Crystal	Space group	Case	lab value	Functional	Remark	Calculated band-gap energy [eV]
ZrCl	-	free-standing 2D crystal, bilayer, one layer rotated by 180°, Cl directly above Cl	-	LDA	-	0.00
monoclinic RbNaH2O2	Pm	-	-	GW (G0W0 from PBE)	-	5.25
tetragonal Al4SbAsBi2	P-4m2	1/1 SL	-	GW (G0W0 from PBEsol)	doubtful: the k-mesh, or the interpolation on it, may be too coarse	0.90
BaSrTi2O6	Pmm2	1 + 1 superlattice	Ba0.5Sr0.5TiO3 (alloy, Pm-3m): optical gap 3.96 eV (film)	TPSS	-	1.91
trigonal CdHgZn2S2Se2	P3m1	3/3 SL	-	SCAN	-	0.74
TiSSe	-	free-standing 2D crystal, double layer, interlayer rotation 180°, Se at the S top site	-	LDA	-	0.00
Fe2CoNiB4	Pm	1 + 1 superlattice	-	AM05	-	0.00
hexagonal GaN	-	-	band gap 3.5 eV (wurtzite)	HSE06@PBE	-	2.92